First-principles data

According to DFT-LDA, pyrope (Mg₃Al₂Si₃O₁₂) (remark: the highest of several) has a LO phonon at Γ of 1052 cm⁻¹.
According to r²SCAN with spin-orbit coupling, red bronze KMo3O9 (C2/m) (on the r2SCAN structure) has a theoretical band gap of 0.73 eV.
In experiments on ZrRh3 (Pm-3m), a = 3.92 Å (diffraction). According to r²SCAN, L12 ZrRh₃ (Pm3̄m) has a lattice constant a of 3.930 Å.
In experiments on Sb2O5 (C2/c), the volume is 11.37 Å³/atom (diffraction). At the LAK level, monoclinic diantimony pentoxide (Sb₂O₅) (C2/c) shows a volume of 11.8 Å³/atom.
As measured, CuSe3Br (Pmna) has a volume of 24.80 Å³/atom (diffraction). At the rVV10 level, orthorhombic CuSe₃Br (Pmna) shows a volume of 26.1 Å³/atom.
Experimentally, Ca2MgSi2O7 (P-421m) has a = 7.835, c = 5.009 Å (300 K, diffraction). At the LAK level, melilite-type dicalcium magnesium disilicate shows a lattice constant a of 7.835 Å and a lattice constant c of 4.994 Å.
Experiment gives CaSnO3 (Pnma) a volume of 12.42 Å³/atom (diffraction). At the AFQMC level, perovskite calcium tin oxide (using the r²SCAN-relaxed structure) (remark: in a supercell of 20 atoms, carried to the infinite crystal by the RPA) shows a volume of 12.3 Å³/atom.
According to revTPSS, monoclinic WAl₄ (Cm) has a formation energy of -0.13 eV/atom.
According to DFT-LDA, K2Au2SnS4 (P-1) has a theoretical least direct gap of 1.67 eV.
At the HSE level, monoclinic K₃CdB₅O₁₀ (P2₁/c) (using the r²SCAN-relaxed structure) (remark: it relaxed far from the starting structure) shows a theoretical band gap of 5.67 eV.
In the lab, Rb2SnBr6 (Fm-3m) shows a = 10.6 Å (J1_1 (K2PtCl6 type), diffraction). According to LAK, cubic rubidium hexabromostannate(IV) has a lattice constant a of 10.709 Å.
Experiment gives ZnSb (Pbca) a shear modulus of 32.2 GPa (at 300 K, from ultrasonic elastic constants), a Young's modulus of 80.6 GPa (single crystal, 300 K, Hill average of ultrasonic elastic constants) and a Poisson's ratio of 0.253 (single crystal, 300 K, Hill average of ultrasonic elastic constants). At the B3LYP level, orthorhombic zinc monoantimonide shows an isotropic shear modulus of 29.5 GPa, an isotropic Young's modulus of 72.1 GPa, an isotropic Poisson's ratio of 0.223, an elastic constant C11 of 68.4 GPa, an elastic constant C12 of 25.9 GPa and an elastic constant C13 of 28.1 GPa.
Measurements on TiCo (Pm-3m) find a shear modulus of 54 GPa, a Young's modulus of 143 GPa, a C11 of 203 GPa (rectangular parallelepiped resonance) and a C12 of 129 GPa (rectangular parallelepiped resonance). According to GGA-PBEsol, B2 TiCo has an isotropic shear modulus of 61.4 GPa, an isotropic Young's modulus of 165 GPa, an isotropic Poisson's ratio of 0.348, an elastic constant C11 of 254 GPa, an elastic constant C12 of 145 GPa and an elastic constant C13 of 145 GPa.
According to r²SCAN with independent particles and HSE06's gap, where absorption reaches 1 per μm, monoclinic NaSmP₂S₆ (P2₁/c) (using the r²SCAN-relaxed structure) (remark: by direct transitions alone, 0.12 eV above the indirect gap; 4f levels left out) has a theoretical optical gap of 3.91 eV.
Measurements on TlTaS3 (Pnma) find a volume of 22.97 Å³/atom (diffraction). At the r²SCAN+rVV10 level, orthorhombic TlTaS₃ (Pnma) shows a volume of 23.0 Å³/atom.
According to MS2, Nd10OSe14 (I41/acd) has a formation energy of -2.10 eV/atom.
Experimentally, TlMnCl3 (phase not stated) has an ordered moment of 4.7 μB (for Mn, 77 K). At the SCAN level, cubic thallium manganese trichloride shows a spin moment of Mn of 4.36 μB.
Experimentally, Sr3(PO4)2 (R-3m) has a volume of 12.76 Å³/atom (diffraction). At the HSE06+D3 level, alpha-strontium orthophosphate shows a volume of 12.4 Å³/atom.
Experiment gives MnSi (P213) a formation enthalpy of -14.48 kcal/mol (298 K). According to HSEsol, B20 MnSi (P213) has a formation energy of -0.11 eV/atom.
As measured, HfPt (Cmcm) has a formation enthalpy of -226 kJ/mol (experimental value quoted from Gachon et al.). At the GGA-PBE level, B33 HfPt (Cmcm) shows a formation energy of -1.12 eV/atom.
According to r²SCAN0, monoclinic Ba₂ZnSi₂O₇ (C2/c) has a theoretical least direct gap of 7.23 eV.
Experimentally, CaZn2P2 (P-3m1) has a = 4.038, c = 6.836 Å (diffraction). According to r²SCAN0, trigonal CaZn₂P₂ (P3̄m1) has a lattice constant a of 4.022 Å and a lattice constant c of 6.815 Å.
Experiment gives Zr2Co (I4/mcm) a formation enthalpy of -79.19 kJ/mol (298 K, direct synthesis calorimetry). According to revPBE, tetragonal Zr₂Co (I4/mcm) has a formation energy of -0.26 eV/atom.
In experiments on LiMnPO4 (Pnma), a = 10.46, b = 6.1, c = 4.744 Å (diffraction, on the paper's own axes). At the GGA-PBEsol level, LiMnPO4 (Pnma) shows a lattice constant a of 10.372 Å, a lattice constant b of 6.063 Å and a lattice constant c of 4.721 Å.